Calculated properties

SrNb2O4 (Pbcm) | r2SCAN | incompressibility 160 GPa
orthorhombic Ir2AlO6 (Pnnm, no. 58) | r2SCAN | incompressibility 261 GPa
trigonal In8Au5Rb2 (P-3m1, no. 164) | phonons alone in PBEsol, at 300 K, with spin-orbit coupling | phonon-limited electrical resistivity at room temperature including spin-orbit coupling 31.75 μΩ-cm | electron MFP at room temperature, SOC included 9.7 nm
tetragonal SnAl2ZnP4 (I-42m, no. 121) | r2SCAN | theoretical density 3.49 g/cm3 | E_compound − E_competing phases 3 meV per atom | cohesive energy per atom 3.69 eV per atom
(013)-oriented orthorhombic BiKF4 surface (Pnma, no. 62) | r2SCAN | surface energy γ 0.45 J m⁻²
monoclinic Mn6PbBa7O20 (Cm, no. 8) | r²SCAN+U (remark: the magnetic order is undecided) | net magnetization 0.00 μ_B/atom
rhombohedral Be4ZnSe5 (R3m, no. 160), temperature: 300, grain: 20 | r2SCAN | κ_L along c at room temperature (r2SCAN-BTE) 16.17 W/m·K
cubic NiCaH3 (Pm-3m, no. 221) | revTPSS | mean atomic volume 8.7 Å³/atom; vs measured: volume 8.96 Å³/atom (diffraction)
Nb5C4N (I4/m), (001) surface | r2SCAN | electron work function 3.52 eV
cubic SnHgCa2 (Fm-3m, no. 225) | HSE06 | calculated smallest direct gap 0.25 eV
In3Se (R-3m) | r²SCAN+rVV10 | net magnetization 0.00 μ_B/atom
Ruddlesden-Popper Al2La2SrO7 | HSE06 | calculated smallest direct gap 4.73 eV | bandgap calculated with spin–orbit coupling (SOC) 4.49 eV | theoretical density 6.14 g/cm3 | E_compound − E_competing phases 8 meV per atom
cubic BeMg3Te4 (P-43m, no. 215) | r²SCAN+rVV10 | net magnetization 0.00 μ_B/atom
NaTl2BiF6 (C2/c) | r2SCAN | incompressibility 31 GPa
CdBe5Pd2Te8 (P-4m2), temperature: 300 | Boltzmann equation in PET-MAD, on a structure that the potential relaxed and DFT didn't | mean LTC at room temperature (phonon Boltzmann equation, machine-learned force field) 6.87 W/m·K | largest principal value of the lattice thermal conductivity tensor at room temperature (machine learning interatomic potential, phonon BTE) 9.45 W/m·K | lattice contribution to the thermal conductivity at room temperature, minimized over direction (Boltzmann equation, ML interatomic potential) 1.72 W/m·K | MLIP-based Boltzmann-transport lattice thermal conductivity anisotropy (highest/lowest direction) at room temperature 5.51 | average lattice thermal conductivity without isotope scattering at room temperature from the Boltzmann transport equation with a machine-learned interatomic potential 7.51 W/m·K | average phonon broadening relative to mode frequency at room temperature from the BTE with a machine-learning force field 0.80 %
monoclinic BaSbAs (Pm, no. 6) | Meep, on r²SCAN | WGP extinction ratio at 365 nm 32.1 dB | TM transmittance of the wire-grid polarizer at 365 nm 64 %
Na6Cu3Ti2SnO12 (C2/m) | r²SCANh | mean atomic volume 10.8 Å³/atom
hexagonal tungsten diselenide (P63/mmc, no. 194) | PBEsol, with HSE06's band energies | percentage of hole resistivity due to acoustic phonon scattering (rounded to the nearest 5%) 55 % | hole transport lifetime τ_tr 250 fs | hole mobility μ_h along the tetragonal, trigonal or hexagonal c axis 380 cm²/Vs | hole mobility μ_h along the most favorable axis, calculated with full matrix elements 800 cm²/Vs | thermopower magnitude at a hole density of 10¹⁸ cm⁻³ from the same model 390 μV K⁻¹ | hole density-of-states effective mass (HSE06 bands) 0.66 m_0
Th2CN4 (Cmce), temperature: 300 | Boltzmann equation in PET-MAD, on a structure that the potential relaxed and DFT didn't | average phonon broadening relative to mode frequency at room temperature from the BTE with a machine-learning force field 21.55 %
cubic Co4Si7P (P-43m, no. 215) | r2SCAN | incompressibility 198 GPa
monoclinic NOF6B (C2, no. 5) | r²SCAN+rVV10 | ΔE_f -1.68 eV per atom
rhombohedral V2Ba3S8 (R-3m, no. 166) | HSEsol | mean atomic volume 25.1 Å³/atom
RhSn (Pnma) | Ziman's formula (on r²SCAN's electron-phonon coupling, with PBEsol's spin-orbit correction) | temperature coefficient of the phonon-limited resistivity at room temperature (r2SCAN, with any spin-orbit correction) 0.348 % per K
triclinic Zn4BiSb7O16 (P1, no. 1) | r²SCAN+rVV10 | G 24 GPa | Young's modulus 62 GPa
tetragonal MgGe (P4/mmm, no. 123) | r2SCAN | mean atomic volume 18.8 Å³/atom
orthorhombic Mo2NbCuSe6 (Cmc21, no. 36), gap: HSE06, wavelength: 248, thickness: 500 | r²SCAN with independent particles and HSE06's gap, at long wavelengths | static refractive index in the independent-particle approximation 3.61 | static birefringence Δn (IPA) 0.631
orthorhombic ordered CdSb0.5As0.5 (Pca21, no. 29), temperature: 600, bands: hse06, carriers: electrons, doping: 19 | strained cells' levels (r²SCAN, without spin-orbit coupling) | CBM deformation potential E_def 3.0 eV
monoclinic PtFeNaO4 (P21/c, no. 14) | r²SCAN+U | ΔE_f -1.39 eV per atom
tetragonal NbTiC2 (I41/amd, no. 141) | r2SCAN | current spin polarization (I_maj − I_min)/(I_maj + I_min) 0.00 % | lowest intraband plasma frequency over all polarization directions 4.28 eV | largest principal value of the plasma frequency tensor 6.01 eV | ρ_0λ 11.4 10⁻¹⁶ Ω m² | resistivity–mean free path product along the most favorable axis 9.7 10⁻¹⁶ Ω m² | (ρλ)_max (worst axis) 17.8 10⁻¹⁶ Ω m²
orthorhombic In4AuSr (Cmcm, no. 63) | r2SCAN | G 24 GPa | Young's modulus 62 GPa
(110)-oriented tetragonal AlRu4Ge3 surface (P4/mmm, no. 123) | r2SCAN | surface energy γ 1.69 J m⁻²
orthorhombic AgGe2AsP2 (Cmc21, no. 36) | HSE06+D3 | mean atomic volume 21.0 Å³/atom